Calculated properties

r2SCAN gives KTiO3 (C2/m) (remark: doubtful) a harmonic average of the effective mass of holes over crystal directions of 3.365 m_e.
LDA gives ordered ZnSe0.5S0.5 (P-4m2) (m/n superlattice, m = 2, n = 2) a harmonic average of the effective mass of holes over crystal directions of 0.263 m_e.
PBEsol predicts that Cu2AlGaO4 (P-6m2) (2 + 2 superlattice) (remark: doubtful: two programs disagree under PBEsol) has a harmonic average of the effective mass of holes over crystal directions of 1.717 m_e.
SOGGA predicts that Na4SiGeO6 (Cm) (m/n superlattice, m = 1, n = 1) has a harmonic average of the effective mass of holes over crystal directions of 3.656 m_e, a G_Hill of 31.14 GPa, a modulus of elasticity (Hill average) of 79.79 GPa, a Γ-point frequency of the computational cell's topmost phonon branch of 990.2 cm^-1, a ν (Hill average) of 0.281 and an isotropic aggregate VP of 5.851 km s⁻¹.
HSE06 predicts that HgMgCd4Se4Te2 (Pmn21) (m/n superlattice, m = 2, n = 2) has a harmonic average of the effective mass of holes over crystal directions of 0.252 m_e.
r2SCAN predicts that AuInGeS4 (I-4) (remark: doubtful) has a harmonic average of the effective mass of holes over crystal directions of 0.710 m_e.
LDA predicts that ordered Al0.5Ga0.5N (P3m1) (m/n superlattice, m = 3, n = 3) has a harmonic average of the effective mass of holes over crystal directions of 0.692 m_e.
HSE06 gives LuCsTe2 (R-3m) a harmonic average of the effective mass of holes over crystal directions of 0.328 m_e.
r2SCAN gives Cs3RbSn4Sb4 (Cm) a harmonic average of the effective mass of holes over crystal directions of 0.264 m_e.
r2SCAN predicts that Cs2SnGeCl2Br4 (Cm) (2 + 2 superlattice) (remark: doubtful: the result may owe much to the strain of another method's geometry) has a harmonic average of the effective mass of holes over crystal directions of 0.116 m_e.
LDA predicts that PbSnO2 (Pm) (m/n superlattice, m = 1, n = 1) has a harmonic average of the effective mass of holes over crystal directions of 1.151 m_e.
PBEsol gives Ag2AlGaS4 (P3m1) (2 + 2 superlattice) a harmonic average of the effective mass of holes over crystal directions of 0.673 m_e.
In experiments on CaO (Fm-3m), the shear modulus is 81.2 GPa (lime, 298 K), the Young's modulus is 200 GPa (ceramic), the C11 is 223 GPa (NaCl type, single crystal, 298 K, adiabatic), the C12 is 58.1 GPa (Brillouin scattering) and the C44 is 80.6 GPa (cubic). r2SCAN gives rock-salt CaO (Fm-3m) a harmonic average of the effective mass of holes over crystal directions of 0.879 m_e, a G_Hill of 82.11 GPa, a modulus of elasticity (Hill average) of 199.7 GPa, an elastic constant C11 of 234.6 GPa, an elastic constant C12 of 58.38 GPa and an elastic constant C44 of 78.34 GPa.
MS0 gives Zn4TeSSe2 (I-4) (m/n superlattice, m = 1, n = 1) a harmonic average of the effective mass of holes over crystal directions of 0.299 m_e.
PBEsol predicts that Sn2PbS2Se (Cmc21) has a harmonic average of the effective mass of holes over crystal directions of 0.276 m_e.
PBEsol gives cubic CaGeO3 perovskite (Pm-3m) (remark: doubtful) a harmonic average of the effective mass of holes over crystal directions of 0.904 m_e.
r2SCAN predicts that VTaBi2O8 (I-4m2) (m/n superlattice, m = 1, n = 1) has a harmonic average of the effective mass of holes over crystal directions of 0.782 m_e.
PBEsol predicts that Pb2MgCaP4 (I-4) (m/n superlattice, m = 1, n = 1) has a harmonic average of the effective mass of holes over crystal directions of 0.255 m_e.
LDA gives GaInAg2O4 (P2/m) (m/n superlattice, m = 1, n = 1) a harmonic average of the effective mass of holes over crystal directions of 0.691 m_e.
LAK gives ZrHfPb2O6 (Amm2) (m/n superlattice, m = 2, n = 2) a harmonic average of the effective mass of holes over crystal directions of 0.622 m_e.
MGGAC predicts that Cd2HgMgSe4 (P2221) (m/n superlattice, m = 2, n = 2) has a harmonic average of the effective mass of holes over crystal directions of 0.445 m_e.
PBEsol predicts that K6OS2 (P-3m1) has a harmonic average of the effective mass of holes over crystal directions of 1.567 m_e, a G_Hill of 13.52 GPa, a modulus of elasticity (Hill average) of 33.78 GPa, an elastic constant C11 of 38.67 GPa, an elastic constant C12 of 9.15 GPa and an elastic constant C13 of 17.06 GPa.
MGGAC predicts that Zn4FeHf (F-43m) has a harmonic average of the effective mass of holes over crystal directions of 0.408 m_e.
LMBJ predicts that AgLi3H4Se4 (P2) has a harmonic average of the effective mass of holes over crystal directions of 1.074 m_e.